{"compound": "SnGe4STe2Se2", "space_group": "Pm", "method": "GGA-PBEsol", "formation energy [eV/atom]": -0.2}
{"compound": "AlInAg2Pd2Zr2", "space_group": "P-4m2", "method": "r2SCAN+rVV10", "density of states within about 0.4 eV of the Fermi level [states/eV per atom]": 0.394}
{"compound": "Ni2SrTeO6", "space_group": "R3", "system": "neutral Ni vacancy (site 2 of 2), simulation box of 40 atoms", "method": "r²SCAN", "mean outward shift of the defect site's first shell of neighbours [Å]": 0.163, "largest shift of a host atom [Å]": 0.303}
{"compound": "AlMg3B8", "space_group": "P6/mmm", "system": "neutral B antisite on the Al site, simulation box of 48 atoms", "method": "optB88-vdW", "density of states within about 0.4 eV of the Fermi level [states/eV per atom]": 0.200}
{"compound": "Ge5Si4C", "space_group": "Cm", "system": "neutral interstitial Si, simulation box of 30 atoms", "method": "r²SCAN", "largest shift of a host atom [Å]": 1.745}
{"compound": "Pd2AsTe", "space_group": "P2_1/c", "method": "r²SCAN", "lattice constant a [Å]": 8.255, "lattice constant b [Å]": 6.547, "lattice constant c [Å]": 5.883, "density [g/cm³]": 8.746, "mean distance to the nearest neighbour [Å]": 2.573, "β of the conventional cell [°]": 97.17}
{"compound": "SnMn2MgO6", "space_group": "R3", "system": "neutral Sn antisite on the Mn site (site 1 of 2), 40-atom supercell, referenced to the pure elements", "method": "r2SCAN+rVV10", "formation energy [eV]": 1.0}
{"compound": "Ag5Ti2", "space_group": "I4/mmm", "system": "(110) surface, 4.1 Å thick", "method": "GGA-PBEsol", "density of states within about 0.2 eV of the Fermi level [states/eV per atom]": 0.850}
{"compound": "YNpSb2", "space_group": "P4/mmm", "method": "HSE", "remark": "doubtful: the cell isn't fully relaxed", "net magnetic moment [μB/atom]": 1.0}
{"compound": "InAl3Zn4Rh4Ir4", "space_group": "P-42m", "method": "r2SCAN+SOC", "remark": "doubtful: it includes the strain energy of another functional's geometry", "formation energy [eV/atom]": -0.6}
{"compound": "Al3Ga4N3P4", "space_group": "Cm", "system": "C dopant on a N site (next to 4 Al), sublattice concentration 1/9", "method": "r²SCAN", "calculated gap between filled and empty levels [eV]": 0.000}
{"compound": "Co7B3", "space_group": "P63mc", "system": "Mn substituting for Co (site 1 of 3), 1 in 28", "method": "r²SCAN", "substitution energy [eV]": -0.3}
{"compound": "GeSi7C2", "space_group": "R3m", "method": "GGA-PBEsol", "density of states within about 0.4 eV of the Fermi level [states/eV per atom]": 0.127}
{"compound": "delafossite CoPdO2", "system": "Zr dopant on a Pd site, sublattice concentration 1/7", "method": "r²SCAN", "lattice constant a [Å]": 2.834, "lattice constant c [Å]": 18.02, "mean distance from the doped site to its 2 nearest neighbours [Å]": 2.052, "change in volume per atom [%]": 2.079}
{"compound": "Ge3Se4", "space_group": "C2/m", "system": "(010) surface, 5.6 Å thick", "method": "r²SCAN", "ionization energy [eV]": 4.7}
{"compound": "Zn6Pd5", "space_group": "C2/m", "system": "(110) surface, 10.5 Å thick", "method": "SOGGA", "density of states within about 0.2 eV of the Fermi level [states/eV per atom]": 0.329}
{"compound": "RbKZnGe", "space_group": "Amm2", "system": "Pb substituting for K, 1 in 8", "method": "HSE", "remark": "doubtful", "calculated widest gap near the Fermi level [eV]": 0.216, "calculated gap between filled and empty levels [eV]": 0.216, "net spin moment of the cell [μB]": 1}
{"compound": "MoW3SeTe7", "space_group": "P3m1", "system": "Bi dopant on a Te site (site 3 of 7), sublattice concentration 1/21", "method": "LDA", "remark": "doubtful", "net spin moment of the cell [μB]": 0.114, "largest spin moment on one atom [μB]": 0.017}
{"compound": "Al3In5As8", "space_group": "Pm", "system": "neutral As vacancy (site 8 of 8), 32-atom supercell, referenced to the pure elements", "method": "GGA-PBEsol", "formation energy [eV]": 2.7}
{"compound": "Au5Pd6Fe", "space_group": "Cmmm", "system": "(010) surface, 6.0 Å thick", "method": "r²SCAN", "work function [eV]": 5.2}
{"compound": "Al3AgNi2", "space_group": "P3m1", "system": "(11-20) surface, 5.6 Å thick", "method": "HSE", "remark": "doubtful", "density of states within about 0.2 eV of the Fermi level [states/eV per atom]": 0.417}
{"compound": "antiferrodistortive strontium titanium trioxide", "system": "K dopant on a Sr site, sublattice concentration 1/8", "method": "HSE", "remark": "doubtful: the moment doesn't fit the electron count, so bands are partly filled on this k-mesh", "calculated widest gap near the Fermi level [eV]": 3.100, "calculated gap between filled and empty levels [eV]": 0.000, "net spin moment of the cell [μB]": 0.500, "largest spin moment on one atom [μB]": 0.041, "measured": "undoped SrTiO3 (perovskite, I4/mcm): band gap = 3.22 eV (single crystal, 8 K, photoluminescence)"}
{"compound": "Ti2Hf3S10", "space_group": "C2/m", "method": "rVV10", "hole mass (harmonic mean over directions) [m_e]": 0.639}
{"compound": "NiYSi", "space_group": "I4_1md", "system": "Cu dopant on a Ni site, sublattice concentration 1/10", "method": "HSE03", "density of states within about 0.4 eV of the Fermi level [states/eV per atom]": 0.535}